First-principles data

- BaCaZr<sub>2</sub>O<sub>6</sub> (P4/mmm), keeping the BaSrZr<sub>2</sub>O<sub>6</sub> lattice: HSE06@PBE theoretical band gap 5.06 eV
- 14H-carborundum: WC volume 10.5 Å³ per atom [expt.: volume 10.35 Å³/atom (diffraction)]
- ordered Al<sub>0.75</sub>Ga<sub>0.25</sub>N (P3m1), pressure: 3 GPa: PBE mean electron mass 0.28 electron masses
- ordered InAs<sub>0.5</sub>Sb<sub>0.5</sub> (P-4m2): PET-OMat-S (machine-learned potential) energy of formation -0.16 eV per atom